When MgO2Sr (P3121) is calculated with r2SCAN, the bulk modulus is 95 GPa. When In2Ir3Zr2 (R-3m) is calculated with PBEsol, the bulk modulus is 165 GPa. When La2NiPd7Pt2 (C2/m) is calculated with PBEsol, the bulk modulus is 161 GPa. When YSc5S6 (C2/m) is calculated with PET-MAD-S 1.6 (machine-learned potential), the bulk modulus is 100 GPa. When AlGa4Rh (I4/mcm) is calculated with HSE06, the bulk modulus is 101 GPa. We ran r2SCAN on BeS3TeZn3 (R3m) and found that its bulk modulus is 74 GPa. When BeCdSn2As4 (I-4) is calculated with PET-OMat-S+D3(BJ) (machine-learned potential), the bulk modulus is 59 GPa. As measured, B4W (hexagonal hP10, P63/mmc) has a bulk modulus of 262.5 GPa (single crystal, 295 K, single-crystal X-ray diffraction under pressure to 54 GPa). When B4W (Immm) is calculated with r2SCAN, the bulk modulus is 300 GPa. We ran PET-OMat-S (machine-learned potential) on HfZr3Co4Zn4 (Cm) and found that its bulk modulus is 135 GPa. We ran PET-OMat-S (machine-learned potential) on FeMnNi8Pt2 (C2/m) and found that its bulk modulus is 139 GPa. When Bi4SSe3Te2 (Cm) is calculated with PET-MAD-S 1.6+D3(BJ) (machine-learned potential), the bulk modulus is 34 GPa. We ran PET-MAD-S 1.6 (machine-learned potential) on Ti5AlPb2 (I4/mcm) and found that its bulk modulus is 97 GPa. We ran PBEsol on Al2CaPd3 (P6/mmm) and found that its bulk modulus is 118 GPa. We ran SevenNet-0 (machine-learned potential) on AsPVW (Pmn21) and found that its bulk modulus is 151 GPa. We ran MACE-MPA-0 (machine-learned potential) on Li5Ni7 (Pmm2) and found that its bulk modulus is 72 GPa. When Br4Fr3K (Cmmm) is calculated with r2SCAN, the bulk modulus is 12 GPa. When AgCdS4TlZn (I-4) is calculated with r2SCAN, the bulk modulus is 62 GPa. When Al10CoCuW4 (P4/mmm) is calculated with PBEsol, the bulk modulus is 166 GPa. We ran PET-OMat-S (machine-learned potential) on ZrMnCu4 (F-43m) and found that its bulk modulus is 115 GPa. We ran PBEsol on N4NbTa2V (P-6m2) and found that its bulk modulus is 348 GPa. When Ba3Hf2MnO9 (P-3m1) is calculated with PET-OMat-S (machine-learned potential), the bulk modulus is 153 GPa. When Cs2La2SSe3 (P3m1) is calculated with PET-OMat-S (machine-learned potential), the bulk modulus is 31 GPa. When Co4Pt5Zn (P4/mmm) is calculated with MACE-MPA-0 (machine-learned potential), the bulk modulus is 228 GPa. We ran PET-OMat-S (machine-learned potential) on AlGaRu8TaZr5 (P2/m) and found that its bulk modulus is 189 GPa.